compound & symmetry & case & functional & remark & result & experimental value \\
\hline
chalcopyrite AgInSe$_{2}$ & - & - & r²SCAN+D3(BJ) & - & formation energy -0.51 eV per atom & formation enthalpy -241.8 kJ/mol \\
Sr$_{2}$AlNbO$_{6}$ & Fm-3m & under biaxial strain of +1% in the (111) plane & HSE06 & - & lattice constant a 7.811 Å; density 5.453 g/cm³; mean distance to the nearest neighbour 2.095 Å; shortest distance from Nb to its first shell of neighbours 1.978 Å; longest distance from Nb to its first shell of neighbours 1.978 Å; strain normal to the (111) plane -0.531 % & unstrained Sr2AlNbO6 (Fm-3m): a = 7.786 Å (experimental cell edge) \\
TaOs$_{2}$In & Fm-3m & - & OFR2 & - & density of states within about 0.2 eV of the Fermi level 0.045 states/eV per atom & - \\
CaAgSb & F-43m & - & PBEsol & without LO-TO splitting & highest zone-center phonon 186 cm⁻¹ & - \\